Computed values

r2SCAN+rVV10 predicts that NpCl5 [I4/m, no. 87] has an average electron effective mass of 29.00 m₀.

DFT (r2SCAN) gives CsThMo2O8Cl [P21/c, no. 14] a number of 5p electrons per cesium atom in filled states of 6.0, an occupied Cs 5p band center relative to the valence band maximum of -5.63 eV, a number of 6d electrons per thorium atom in filled states of 1.3, an occupied Th 6d band center relative to the valence band maximum of -3.00 eV, a number of 5f electrons per thorium atom in filled states of 0.6 and an occupied Th 5f band center relative to the valence band maximum of -1.86 eV.

DFT (r2SCAN) predicts that Ta4NiP [I422, no. 97] has a color coordinate L* of 76, a colour parameter a* of 1, a b* (CIELAB color) of -1 and a C* value in CIELAB color space of 2.

DFT (r2SCAN) gives LaPt4In [Cmmm, no. 65] a N_5d(E_F) of La in states/(eV·La atom) of 0.32, a N_4f(E_F) of La in states/(eV·La atom) of 0.037, a N_5d(E_F) of Pt in states/(eV·Pt atom) of 0.23, a N_5s(E_F) of In in states/(eV·In atom) of 0.066 and a N_5p(E_F) of In in states/(eV·In atom) of 0.23.

DFT (r2SCAN) gives DyPtGe [Pnma, no. 62] a bulk resistivity times mean free path along the axis where the product is largest of 25.9 ×10⁻¹⁶ Ω m².

r2SCAN+rVV10 predicts that Ba3AgUS6 [R-3c, no. 167] has a Pugh ratio (K/G) of 2.85, a longitudinal sound velocity of 3.71 km/s, a transverse elastic wave velocity v_t of 1.81 km/s, a Debye-averaged speed of sound of 2.04 km/s, a T_Debye of 202 K and a lower limit of lattice thermal conductivity of 0.45 W/(m·K).

DFT (r2SCAN) gives La6Rh3Au [P21/m, no. 11] a compression modulus of 46 GPa.

DFT (r2SCAN) gives Ni7AlAs2Te2 [I4/mmm, no. 139] a spectral extent of optical hyperbolicity of 0.13 eV and an absorptive part ε_2 of the interband dielectric function averaged from 800 to 2500 nm of 49.

DFT (r2SCAN) predicts that Mg3IrGa [Pmmn, no. 59] has a bulk resistivity times mean free path along the axis where the product is largest of 18.2 ×10⁻¹⁶ Ω m².

DFT (r2SCAN) predicts that TaV4Ga3 [Immm] has a N_5d(E_F) of Ta in states/(eV·Ta atom) of 0.44, a N_3d(E_F) of V in states/(eV·V atom) of 0.84, a N_4s(E_F) of Ga in states/(eV·Ga atom) of 0.010 and a N_4p(E_F) of Ga in states/(eV·Ga atom) of 0.11.

DFT (r2SCAN) gives BaYb6Si7O24 [P21/m, no. 11] a volume of 12.9 Å3/atom. As measured, it has a volume of 12.92 Å³/atom (diffraction).

DFT (r2SCAN) predicts that Ca4MgZn5 [P4/mmm] has a ratio of absorption cross-section to particle volume for a small sphere suspended in water at wavelengths of 400 to 700 nm of 27 μm²/μm³ and a ratio of absorption cross-section to particle volume for a small sphere suspended in water at wavelengths of 700 to 1350 nm of 4.3 μm²/μm³.

DFT (r2SCAN) gives U6ON5 [C2/m] a heat of formation of -1.71 eV atom⁻¹.

r2SCAN+rVV10 gives Na2TlAg3Cl6 [C2/m] an average electron effective mass of 1.00 m₀.

DFT (r2SCAN) gives Zr4RhAl [I422] a volume of 20.2 Å3/atom.

r2SCAN+rVV10 gives Cs2AgSbBr6 double perovskite a number of 5p electrons per antimony atom in filled states of 2.2, a number of 4p electrons per bromine atom in filled states of 5.5 and an occupied Br 4p band center relative to the valence band maximum of -2.83 eV.

DFT (r2SCAN) gives Ba2InGe [P21/m, no. 11] a heat of formation of -0.64 eV atom⁻¹.

r2SCAN+rVV10 predicts that RbNaTl2Br8 [I-4, no. 82] has an energy spacing of the two uppermost valence bands of 0.00 eV.

DFT (r2SCAN) predicts that Mn2CrGeSe6 [R3, no. 146] has a number of 4p electrons per germanium atom in filled states of 2.1, a number of 4p electrons per selenium atom in filled states of 4.6 and a DOS-weighted average of E − E_F over occupied Se 4p states of -3.19 eV.

DFT (r2SCAN) gives RbIr(PO4)2 [R-3, no. 148] a m(Ir) of 0.76 μ_B.

DFT (r2SCAN) predicts that Sc3Zn3C [Fd-3m, no. 227] has a position of the reflectivity dip of 410 nm and a reflectivity at the dip wavelength of 42 %.

DFT (r2SCAN) gives Y3Rh2Si4 [C2/m] an unscreened Drude ħω_p of 2.88 eV, a minimum unscreened ħω_p over polarizations of 2.15 eV, a lowest plasmon frequency of 16.37 eV, a fraction of incident sunlight absorbed by an opaque specimen of 48 %, a daylight transmittance of a 10 nm film of 30 % and a spectral extent of optical hyperbolicity of 0.00 eV.

r2SCAN+rVV10 gives KSn5Br11 [C2/m, no. 12] an energy above the ground-state hull of 74 meV/atom, a cohesive energy of 2.94 eV atom⁻¹, a crystal density of 4.45 g/cc and a heat of formation with spin-orbit effects included of -0.894 eV atom⁻¹.

DFT (r2SCAN) predicts that InTaTeO5(TeO3) [Pca21, no. 29] has a number of 5s electrons per indium atom in filled states of 0.5, an occupied In 5s band center relative to the valence band maximum of -5.97 eV, a number of 5p electrons per indium atom in filled states of 0.7, an occupied In 5p band center relative to the valence band maximum of -4.36 eV, a number of 5d electrons per tantalum atom in filled states of 2.3 and an occupied Ta 5d band center relative to the valence band maximum of -4.02 eV.